Calculated properties

According to MACE-MPA-0 (machine-learned potential), orthorhombic B4P2AsSb (space group Pmm2, #25) (+2% strain applied along the [001] axis) has an energy difference ΔE with respect to the unstrained lattice of 2.331 meV atom⁻¹ and a longitudinal stress in uniaxial tension (+) or compression (−) of 2.771 GPa. According to r2SCAN+rVV10, orthorhombic NbBiCa2O6 (space group Amm2, #38) has a theoretical band gap of 3.27 eV. At the vdW-DF2 level, CaCu5-type Co5La (biaxial ε∥ = -2%, (0001) plane) shows a DOS within ~0.2 eV of EF of 1.563 states/eV per atom, a degree of spin polarisation around EF of -81.05 % and a maximum local spin moment of 1.426 Bohr magnetons. Experimentally, unstrained Co5La (P6/mmm) has an ordered moment of 1.6 μB (for Co, 293 K, time-of-flight neutron powder diffraction). According to WC, trigonal GaPdLiH6 (space group P-31c, #163) has a DOS within ~0.4 eV of EF of 0.128 states/eV per atom. At the HSE06 level, orthorhombic TiZrSr2O6 (space group Amm2, #38) shows a theoretical band gap of 3.86 eV. At the PBE level, trigonal HfGeSi2O8 (space group P3m1, #156) shows an electron band mass of 0.69 m₀. At the PBE level, rhombohedral AlGa2In2As5 (space group R3m, #160) (-1% strain applied along the [1-100] axis) shows an atomic volume of 25.9 Å³/atom. At the PBE level, cristobalite-type BPO4 (space group I-4, #82) shows an elastic constant C33 of 160.8 GPa, an elastic constant C44 of 63.95 GPa, a VRH Poisson's ratio of 0.112, an aggregate compressional wave velocity VP of 7.240 km/s, a S-wave velocity of the polycrystalline material of 4.786 km/s and a Debye temperature derived from elastic moduli of 700.7 K. According to LDA, rhombohedral Ga2Sc2YN5 (space group R-3m, #166) has a theoretical band gap of 0.87 eV. At the PET-OMAD-S (machine-learned potential) level, Ba5Bi3 (space group P63/mcm) shows an atomic volume of 43.4 Å³/atom. At the r2SCAN level, monoclinic Se (space group C2/m, #12) (pressure: 3 GPa) shows an atomic volume of 21.8 Å³/atom. Measurements on Se (P21/c) at ambient pressure find a volume of 29.81 Å³/atom (299 K, diffraction). At the SevenNet-l3i5 (machine-learned potential) level, CdGa2GeN4 (space group I-4) (+0.75% biaxial strain in the (001) plane) shows an energy difference ΔE with respect to the unstrained lattice of 0.872 meV atom⁻¹ and an average in-plane stress (tensile positive) of 1.458 GPa. At the PBE level, monoclinic Hf2P3I3 (space group Pm, #6) shows a DOS within ~0.2 eV of EF of 0.196 states/eV per atom. According to PBEsol, tetragonal VNb4N5 (space group I4/mmm, #139) has a net spin moment of 0.13 μB per atom. At the Stillinger-Weber (force field) level, tetragonal Zn3SSe2 (space group I-4m2, #119) (ε = -3% along [001], all other strain components zero) shows a softest optical mode frequency at q = 0 (negative if unstable) of 96.44 cm⁻¹. At the PBEsol level, orthorhombic CdB2CGe (space group Pmn21, #31) shows a ΔHf of 0.55 eV/atom. At the PBE level, rhombohedral In3Sc4N7 (space group R-3m, #166) (biaxial ε∥ = +1%, (0001) plane) shows an out-of-plane strain normal to (0001) of -0.487 %. According to PBE, rhombohedral AlBiLuScO6 (space group R3, #146) has a ΔHf of -2.68 eV/atom. At the RPBE level, trigonal GeSi7C8 (space group P3m1, #156) shows a directionally averaged hole effective mass (harmonic mean) of 0.610 m₀. At the PET-OMat-S (machine-learned potential) level, Ga3P2Sb (space group P3m1) shows an atomic volume of 23.7 Å³/atom. According to PBE, orthorhombic Al4P3As (space group Amm2, #38) has an electron band mass of 0.30 m₀. At the LDA level, Ta2Nb2AsBi3 (space group C2) (-2% biaxial strain in the (001) plane) shows a first-shell Bi bond distance (max.) of 2.885 Å and an out-of-plane strain normal to (001) of 0.880 %. According to r2SCAN, alpha-WB (space group I41/amd, #141) (-2% strain applied along the [110] axis) has an energy difference ΔE with respect to the unstrained lattice of 8.190 meV atom⁻¹ and a longitudinal stress in uniaxial tension (+) or compression (−) of -12.52 GPa. At the PBE level, CoCuSi2 (space group Pmn21) (-2.25% biaxial strain in the (100) plane) shows an atomic volume of 12.3 Å³/atom.